Calculated properties

According to MACE-MPA-0 (machine-learned potential), FeCo$_3$Ni$_3$Ge (P4mm, No. 99) has a mean atomic volume of 11.4 Å³ per atom.
According to SevenNet-l3i5+D3(BJ) (machine-learned potential), 4H-CdI2 (P63mc) has a mean atomic volume of 35.6 Å³ per atom. As measured, CdI2 (P3m1) has a volume of 35.47 Å³/atom (diffraction).
According to PBEsol+U, tetragonal BaTiO3 (P4mm) (+0.5% biaxial strain in the (001) plane) has a mean atomic volume of 12.8 Å³ per atom. In the lab, unstrained BaTiO3 (P4mm) shows a volume of 12.86 Å³/atom (diffraction).
According to rev-vdW-DF2, In2Al2N3Sb (P3m1) (-2% biaxial strain in the (0001) plane) has a mean atomic volume of 16.1 Å³ per atom.
According to r²SCAN, Y$_2$CuGa$_8$ (P4/mmm, No. 123) has a mean atomic volume of 18.3 Å³ per atom.
According to SevenNet-l3i5 (machine-learned potential), Ta$_5$AlSiC$_3$ (R3m, No. 160) has a mean atomic volume of 13.6 Å³ per atom.
According to GGA-PBE, ScBN$_2$ (P3m1, No. 156) has a mean atomic volume of 10.3 Å³ per atom.
At the GGA-PBEsol level, HfMoRu$_2$N$_2$ (P4mm, No. 99) shows a mean atomic volume of 12.4 Å³ per atom.
At the PBE+D3(BJ) level, alpha-PtO$_2$ (P6$_3$mc, No. 186) (uniaxially strained by -2% along [1$\bar{1}$00]) shows a mean atomic volume of 12.0 Å³ per atom.
At the PBE+D3(BJ) level, Ga6AlAs3Sb4 (R3m) shows a mean atomic volume of 26.5 Å³ per atom.
According to GGA-PBEsol, α-Fe has a mean atomic volume of 10.8 Å³ per atom. In the lab, it shows a volume of 11.78 Å³/atom (diffraction).
According to MACE-MPA-0 (machine-learned potential), Cu$_3$Co$_3$Ni$_4$ (P4mm, No. 99) has a mean atomic volume of 11.3 Å³ per atom.
According to CHGNet 0.3.0 (machine-learned potential), Re$_3$B (Cmcm, No. 63) has a mean atomic volume of 12.6 Å³ per atom. Experiment gives it a volume of 12.21 Å³/atom (diffraction).
At the AM05 level, Cu$_2$O (Pn$\bar{3}$m, No. 224) (biaxially strained by -1.2% in the (001) plane) shows a mean atomic volume of 12.7 Å³ per atom. Experiment gives unstrained Cu2O (Pn-3m) a volume of 12.96 Å³/atom (diffraction).
At the EAM (force field) level, L12 Pd3Au (Pm-3m) (+1% biaxial strain in the (110) plane) shows a mean atomic volume of 15.4 Å³ per atom.
According to GGA-PBE, ScGa2AlN4 (Cmm2) has a mean atomic volume of 10.0 Å³ per atom.
According to GGA-PBEsol, CuY$_3$S$_3$TeSe (P$\bar{6}$, No. 174) has a mean atomic volume of 34.4 Å³ per atom.
According to GGA-PBEsol, NaHg$_2$ (Fd$\bar{3}$m, No. 227) has a mean atomic volume of 25.1 Å³ per atom. In experiments on NaHg2 (P6/mmm), the volume is 23.58 Å³/atom (diffraction).
According to GGA-PBE, YGaN$_2$ (R$\bar{3}$m, No. 166) has a mean atomic volume of 12.2 Å³ per atom.
According to SevenNet-l3i5 (machine-learned potential), Ba3HfZrSnO9 (Amm2) has a mean atomic volume of 15.0 Å³ per atom.
At the PET-MAD-S 1.6 (machine-learned potential) level, MgAg4Sb2 (R-3m) shows a mean atomic volume of 21.0 Å³ per atom.
According to AM05, Hf2Ag (I4/mmm) has a mean atomic volume of 19.8 Å³ per atom.
At the GGA-PBEsol level, CO$_2$ (P4$_2$/mnm, No. 136) (under an applied pressure of 9 GPa) shows a mean atomic volume of 7.6 Å³ per atom. As measured, CO2 (Pa-3) at ambient pressure has a volume of 14.82 Å³/atom (150 K, diffraction).
According to PET-OMAD-S (machine-learned potential), ordered Hf$_{0.5}$Zr$_{0.5}$S$_2$ (P2$_1$/c, No. 14) has a mean atomic volume of 21.6 Å³ per atom.